With DFT-r2SCAN, we obtain for ReO3-type tungsten(VI) oxide ((001) in-plane biaxial strain of +0.5%) a volume of 13.9 A^3/atom. Measurements on unstrained WO3 (P21/c) find a volume of 13.22 Å³/atom (diffraction). Calculations on BAlN2 (Cm, monoclinic) with DFT-PBE yield a computed band gap E_g of 4.25 eV. With revTPSS, we obtain for Zr2Si3C5 (R3m, rhombohedral) a computed E_g^dir of 1.167 eV. Calculations on Ti2Pt2SiGe (P-4m2, tetragonal) (under uniaxial strain of -3.6% in the [100] direction) with GW (G0W0@PBEsol) yield a computed E_g^dir of 1.050 eV. With PET-OMat-S (machine-learned potential), we obtain for Hf3NbO8 (Pm-3m, cubic) ((001) in-plane biaxial strain of -1.5%) a strain energy per atom of 9.637 meV atom⁻¹ and a mean in-plane stress (negative in compression) of -9.691 GPa. With GFN1-xTB (tight binding), we obtain for rock-salt boron phosphide a volume of 10.5 A^3/atom. Experiment gives BP (F-43m) a volume of 11.77 Å³/atom (diffraction). Calculations on a 2D sheet of SnSe2 (tin diselenide) (same cell size and shape as SnS2) with DFT-PBE yield an electron affinity (EA) of 5.23 eV. With DFT-PBEsol, we obtain for zinc-blende SiGe (F-43m) (-0.75% biaxial strain in the (001) plane) a mass density of 3.934 g cm⁻³, a mean nearest-neighbor separation of 2.399 Å, a smallest first-neighbour distance of germanium of 2.399 Å, a first-shell Ge bond distance (max.) of 2.399 Å and a strain perpendicular to the (001) plane of 0.580 %. With PBE+D3(BJ), we obtain for Mo4S3Se3Te2 (P3m1, trigonal) ((0001) in-plane biaxial strain of +0.8%) a volume of 20.0 A^3/atom. With DFT-HSE06, we obtain for Mo2S2SeTe (P3m1, trigonal) ((0001) in-plane biaxial strain of -3%) a computed E_g^dir of 1.636 eV. Calculations on Ir5Rh (Pmm2, orthorhombic) with DFT (LDA) yield a D(E) averaged from about 0.4 eV below to about 0.4 eV above E_F of 1.296 states/eV per atom. With DFT-PBE, we obtain for CuAu-ordered GaAlN2 a wavenumber of the lowest-lying optical phonon at the Brillouin zone centre (negative if imaginary) of 249.9 cm-1. With PBE+U, we obtain for MnNiF4 (Cmmm) a conduction-band effective mass of 2.36 m₀. With DFT-PBEsol, we obtain for NbWV2O8 (Cmm2) (+1.2% biaxial strain in the (100) plane) a volume of 10.7 A^3/atom. With DFT (LDA), we obtain for RuB2 (Pmmn) (+0.8% biaxial strain in the (001) plane) a D(E) averaged from about 0.2 eV below to about 0.2 eV above E_F of 0.218 states/eV per atom. With PET-OMat-S (machine-learned potential), we obtain for Ga3As2Sb (Imm2, orthorhombic) a formation enthalpy of -0.25 eV/atom. Calculations on LaScB2O6 (R-3, rhombohedral) with DFT (LDA) (remark: doubtful) yield a conduction-band effective mass of 3.10 m₀. Calculations on GaB2N2P (Amm2, orthorhombic) with DFT (LDA) yield a computed band gap E_g of 0.87 eV. Calculations on MnPtCu (P3m1, trigonal) with PET-OMat-S (machine-learned potential) (remark: not the ground state; without LO-TO splitting) yield a highest optical phonon frequency at Γ of 251 cm-1. With DFT-PBEsol, we obtain for Li2BiSbO6 (R3, rhombohedral) a computed band gap E_g of 1.72 eV. Calculations on Ge2SiC (P3m1) (at 8 GPa) with DFT (LDA) yield a computed band gap E_g of 0.00 eV. Calculations on calcite-type magnesium carbonate (under uniaxial strain of +2.4% in the [11-20] direction) with DFT-PBE yield an average transverse strain of -0.607 %. Calculations on Ga2S2Se (Imm2) (+1.2% biaxial strain in the (100) plane) with DFT-PBE yield a strain energy per atom of 0.916 meV atom⁻¹ and a mean in-plane stress (negative in compression) of 0.731 GPa. Calculations on K2TiO3 (potassium metatitanate) (Immm, orthorhombic) with DFT-PBEsol yield a volume of 13.4 A^3/atom.